Simulation summary

## chromium ditelluride (CrTe2) (space group Pnnm), (001) biaxial strain, ε = -1%
HSE results
remark: not the ground state
computed band gap: 0.0 eV

## Ba2O6PbW (space group C2/m)
LAK results
computed smallest direct gap: 2.472 eV

## Al5MgSc4 (space group P4/mmm), (001) biaxial strain, ε = -1.5%
r²SCAN results
strain normal to the (001) plane: 2.600 %

## Al4Co2CuMo (space group R-3m)
r²SCAN results
density: 6.292 g/cm³
mean distance to the nearest neighbour: 2.498 Å
lattice constant a: 4.153 Å
lattice constant c: 20.43 Å
mean distance from the Mo site to its 8 nearest neighbours: 2.571 Å

## selenium(IV) oxide (SeO2) (space group P212121), under +3.6% shear between [100] and [001]
r²SCAN+D3(BJ) results
energy relative to the unstrained cell: 1.020 meV/atom
shear stress: 0.597 GPa

## Co2GeV (space group Fm-3m)
HSE results
volume: 12 Å³/atom

## Ag2Mg3SnZr2 (space group Fmmm), fixed Zr2Ag2In3Sn cell
HISS results
computed band gap: 0.0 eV

## Hg3Mg3Se5Te (space group P3m1)
GGA-PBEsol results
shear modulus (Hill average): 13.51 GPa
Young's modulus (Hill average): 36.97 GPa
elastic constant C11: 71.17 GPa
elastic constant C12: 39.33 GPa
elastic constant C13: 32.44 GPa
elastic constant C33: 69.84 GPa

## C3H3BrO2 (space group Cmc21)
rVV10 results
remark: doubtful
hole mass (harmonic mean over directions): 5.268 m_e

## Ge5Ni4V2 (space group Ibam)
HSE results
density of states within about 0.4 eV of the Fermi level: 0.419 states/eV per atom

## Ca3AlN3 (space group Cmcm)
GGA-PBEsol results
volume: 15 Å³/atom

## Co4GeMn2Sb (space group P4/mmm)
PET-OMat-S (machine-learned potential) results
elastic constant C44: 115.9 GPa
Poisson's ratio (Hill average): 0.296
longitudinal speed of sound in a polycrystal: 5.642 km/s
transverse speed of sound in a polycrystal: 3.037 km/s
elastic Debye temperature: 432.8 K

## ordered Li0.5Na0.5BiSe2 (space group P2/m)
GGA-PBEsol results
energy of formation: -0.7 eV/atom

## manganese aluminum germanide (MnAlGe) (space group Pmmn), up-up-down-down spin configuration
SOGGA results
net moment: 0.0 μB/atom
experiment: MnAlGe (Cu2Sb type, P4/nmm): saturation moment per atom = 0.567 μB (spontaneous moment)

## Au3Cd (space group I4/mmm), +2% uniaxial strain along [110], other dimensions held
GGA-PBEsol results
density of states within about 0.2 eV of the Fermi level: 0.292 states/eV per atom
mean Fermi velocity: 12.95 10⁵ m/s
energy relative to the unstrained cell: 3.806 meV/atom
uniaxial stress, positive in tension: 3.373 GPa

## AlPt7 (space group Fm-3m), under uniaxial strain of +3% in the [111] direction
EAM (force field) results
energy relative to the unstrained cell: 7.352 meV/atom
uniaxial stress, positive in tension: 4.785 GPa

## LuOPV (space group Pmma)
HSE results
volume: 17 Å³/atom

## ZnV2Se4 (space group C2/m)
GGA-PBEsol results
volume: 18 Å³/atom

## CoTa (space group Cmcm)
LDA results
density of states within about 0.2 eV of the Fermi level: 0.552 states/eV per atom
mean Fermi velocity: 2.641 10⁵ m/s

## Ga3PAs2 (space group Immm)
LDA results
energy of formation: -0.1 eV/atom

## C6H16Al2Cl4N2 (space group P-1)
HSE06+D3 results
computed smallest direct gap: 7.239 eV

## C2N2S3 (space group Pnma), 4 GPa
optPBE-vdW results
mean electron mass: 0.72 m_e

## Li2CdGeS4 (space group I-42m)
AM05 results
volume: 21 Å³/atom
experiment: Li2CdGeS4 (Pmn21): volume = 21.10 Å³/atom (296 K, diffraction)

## MnCoGe (space group P63/mmc), -2.25% uniaxial strain along [11-20]
HSE results
computed band gap: 0.0 eV